Simulation summary

We ran vdW-DF-cx on W on the Nb site (WNb) (next to 2 As and 4 P) in triclinic TaNb$_3$As$_2$P$_2$ (P1, No. 1) (site fraction 1/9) (remark: doubtful: it includes the strain energy of another functional's geometry) and found that its substitutional energy is 1.32 eV. When a hexagonal MgCuP(11$\bar{2}$0) slab (P6$_3$mc, No. 186) (t$_{film}$ = 5.9 Å) is calculated with DFT-HSE06 (remark: doubtful: the cells may differ in a second way, such as a distortion that only some of them made, so their differences needn't come from the stated change), the γ$_{surf}$ is 0.75 J/m². We ran DD-r²SCANH on stibnite diantimony trisulfide (Pnma, No. 62) and found that its calculated largest energy gap near the Fermi level is 1.808 eV and its calculated electronic gap between occupied and empty levels is 1.808 eV. In experiments on it, the band gap is 1.7 eV (antimonite). When rhombohedral Mg$_4$PdZn$_2$ (R$\bar{3}$m, No. 166) is calculated with WC, the density of states within about 0.2 eV of the Fermi energy is 0.320 states/eV per atom. When a sheet of rhombohedral zirconium(IV) selenide (ZrSe$_2$) (R$\bar{3}$m, No. 166) (3 layers thick) is calculated with DFT (LDA), the calculated bandgap energy is 0.26 eV. Experimentally, ZrSe2 (P-3m1) has a band gap of 1.1 eV (film, doped, 1 layer, 300 K, ARPES). When Al5InGa6O18 (P1) is calculated with DFT-r2SCAN, the E$_{form}$ is -2.48 eV atom⁻¹. When monoclinic In$_4$Ga$_3$AlAs$_8$ (Pm, No. 6) is calculated with DFT-r2SCAN, the a-axis length is 5.898 angstrom, the unit-cell edge length b is 4.156 angstrom and the lattice parameter c is 16.64 angstrom. We ran optB88-vdW on Bi on the Si site (BiSi) in β-dimagnesium silicide (site fraction 1/16) and found that its calculated largest energy gap near the Fermi level is 0.285 eV and its calculated electronic gap between occupied and empty levels is 0.000 eV. Measurements on undoped Mg2Si (Fm-3m) find a band gap of 0.77 eV (extrapolated to 0 K).